Simulation summary

formula, symmetry, system, method, remark, result, measured
Hg2ZnSeTe2, Imm2, -, PET-OMat-S (machine-learned potential), -, formation energy per atom -0.28 eV atom⁻¹, -
Cd2AsCl, P3m1, at 6 GPa, r2SCAN+D3(BJ), -, volume per atom 24.1 A^3/atom, -
TiSe2 (titanium diselenide), P4_2/nmc, -, DFT-PBEsol, doubtful, DOS within ~0.2 eV of EF 0.273 states/eV per atom, -
PdNi3Sn4, Pm, -, PW91, -, computed band gap 0.00 eV, -
TiMo2Ni9, R3m, -0.5% uniaxial strain along [0001], DFT-PBEsol, -, volume per atom 11.4 A^3/atom, -
HfZrTiS6, R3, -, DFT (LDA), -, computed band gap 0.21 eV, -
Li2ZnMnO4, P-6m2, -, DFT-r2SCAN, -, DOS within ~0.2 eV of EF 0.459 states/eV per atom; spin polarization near the Fermi level 97.45 %; largest on-site spin moment 3.179 Bohr magnetons, -
WMoN2, P-3m1, -, DFT-PBEsol, -, DOS within ~0.2 eV of EF 0.431 states/eV per atom; mean carrier speed at the Fermi energy 7.474 10⁵ m/s; VRH shear modulus G 251.0 GPa; polycrystalline Young's modulus (Hill) 621.8 GPa; elastic tensor component C11 650.0 GPa; elastic tensor component C12 242.1 GPa, -
zinc-blende HgSe, F-43m, -, DFT-PBEsol, -, energy relative to the P3121 phase -93.84 meV per atom, -
Te, Pm-3m, +1.5% biaxial strain in the (110) plane, DFT-PBEsol, -, DOS within ~0.2 eV of EF 0.576 states/eV per atom; strain energy Es 2.808 meV per atom; avg. in-plane stress (+ = tension) 0.728 GPa, -
Ga5InN4As2, P3m1, -, DFT-HSE06, -, computed band gap 0.00 eV, -
Sn2ZrTiO6, R3m, -, PW91, doubtful: it includes the strain energy of another functional's geometry, energy relative to the Amm2 phase -8.89 meV per atom, -
α-Ti3C2Si, -, -, LDA (VWN), -, DOS within ~0.4 eV of EF 0.313 states/eV per atom, -
Fe3PtNi4, R-3m, +2.25% biaxial strain in the (0001) plane, DFT-PBEsol, -, strain perpendicular to the (0001) plane -1.263 %, -
Zn3SSe2, Immm, -, DFT-r2SCAN, -, volume per atom 18.0 A^3/atom, -
Mg5In2, C2/m, +1% biaxial strain in the (100) plane, DFT-PBE, -, DOS within ~0.4 eV of EF 0.359 states/eV per atom, -
TiMo3Fe8, P3m1, -, EAM (force field), -, volume per atom 13.2 A^3/atom, -
CdF2 (cadmium fluoride), P4_2/mnm, +1.2% biaxial strain in the (001) plane, PET-MAD-S 1.6 (machine-learned potential), -, strain energy Es 1.175 meV per atom; avg. in-plane stress (+ = tension) 1.024 GPa, -
Zn2Cd2SeTe3, C2, -, PET-OMAD-S+D3(BJ) (machine-learned potential), -, VRH shear modulus G 17.86 GPa; polycrystalline Young's modulus (Hill) 48.07 GPa; Poisson's ratio (Hill) 0.346; longitudinal wave speed cL in a polycrystal 3.558 km s⁻¹; polycrystalline transverse sound velocity 1.727 km s⁻¹; Debye temperature derived from elastic moduli 189.5 K, -
Ge2As2Te5, P-3m1, -, DFT-PBE, -, electron band mass 0.08 m0, -
InNbN2Br2, -, isolated sheet, DFT-PBEsol, -, mean nearest-neighbor separation 2.262 Å; thickness between the outermost atoms 5.928 Å; lattice constant a 3.586 Å; length of lattice vector b 3.922 Å; ⟨d⟩ from the In site to its 4 NNs 2.275 Å, -
TaNbO5, Cm, "-2.25% biaxial strain in the (001) plane, other dimensions held", DFT-r2SCAN, -, electron band mass 0.84 m0, -
Cd3SnS2Se2, P3m1, -, RPBE, -, electron band mass 0.25 m0, -
WP (tungsten phosphide), P-6m2, -1% uniaxial strain along [11-20], SevenNet-l3i5 (machine-learned potential), -, volume per atom 14.4 A^3/atom, unstrained WP (Pnma): volume = 14.39 Å³/atom (diffraction)